SrB2PtO6 (R-3), biaxial ε∥ = +1%, (11-20) plane; PBEsol; atomic volume 11.6 Å³ per atom
cadmoselite (cadmium selenide), biaxial ε∥ = -2%, (10-10) plane; HSE06; atomic volume 28.5 Å³ per atom [measured: unstrained CdSe (P63mc): volume = 28.05 Å³/atom (diffraction)]
SnTe (tin telluride) (R-3m), biaxial ε∥ = +0.75%, (0001) plane; rVV10; atomic volume 35.3 Å³ per atom [measured: unstrained SnTe (Fm-3m): volume = 31.11 Å³/atom (diffraction)]
MgLaScPt2 (F222); HSE06; atomic volume 22.0 Å³ per atom